According to AM05, the sodium oxide NaO (#189) has a volume of 12.7 A^3/atom. In the lab, it shows a volume of 12.40 Å³/atom (diffraction).
At the PBE level, the indium gallium sulfide InGaS₃ (#148) (+0.75% uniaxial strain parallel to [0001]) shows a lattice parameter a of 6.412 Å, a lattice parameter c of 17.57 Å, a theoretical density of 4.472 g/cm³, an avg. NN distance r_NN of 2.474 Å, a shortest center-to-vertex distance in the S coordination polyhedron of 2.449 Å and a longest S–X distance (X = first-shell neighbor) of 2.765 Å.
At the PBEsol level, Eu₂InAl₃ intermetallic (#166) (remark: doubtful) shows a DOS within ~0.2 eV of E_F of 1.254 states/eV per atom and a spin polarization near the Fermi level of 63.06 %.
According to revPBE, Ge₂SeSn₂Te₃ (#8) (-3% uniaxial deformation along [001], cell otherwise fixed) has an orientationally averaged effective hole mass (harmonic average) of 0.275 m0.
According to PBE, hexagonal perovskite Cl₃CsMg (-1.5% equibiaxial strain in (0001)) (remark: without LO-TO splitting) has a top zone-centre optical mode of 364 cm⁻¹.
According to PBEsol+U, cubic perovskite MgO₃Ti (pressurized to 8 GPa) has a volume of 10.9 A^3/atom. Measurements on MgO3Ti (R-3) at ambient pressure find a volume of 10.25 Å³/atom (diffraction).
At the PET-OMat-S (machine-learned potential) level, MnFeBi intermetallic (#189) shows an E_form of 0.57 eV per atom.
According to MACE-MPA-0+D3(BJ) (machine-learned potential), the zirconium titanium oxide ZrTiO₄ (#119) has a lowest zone-center optical phonon frequency (negative if imaginary) of -145.7 cm⁻¹.
According to r²SCAN, MoSe₃Te₅W₃ (#6) (+0.8% uniaxial strain parallel to [010]) has a DOS within ~0.4 eV of E_F of 0.222 states/eV per atom.
At the r²SCAN level, a sheet of ZrSnS4 (+2.4% uniaxial strain in its plane, at right angles to a shortest lattice vector) shows a lattice parameter a of 3.653 Å, a lattice parameter b of 6.596 Å, an avg. NN distance r_NN of 2.557 Å, a geometric thickness (center to center of the outermost atoms) of 2.871 Å, a shortest center-to-vertex distance in the S coordination polyhedron of 2.554 Å and a longest S–X distance (X = first-shell neighbor) of 2.655 Å.
At the PBE level, Ag₆GaBi intermetallic (#25) (-2.25% equibiaxial strain in (001)) shows a longest Ga–X distance (X = first-shell neighbor) of 3.093 Å and a perpendicular strain ε_⊥ along the (001) normal of 2.978 %.
According to PBE, La4Zr3O12 (R-3) (-0.8% biaxial strain in the (10-10) plane) has a volume of 13.9 A^3/atom.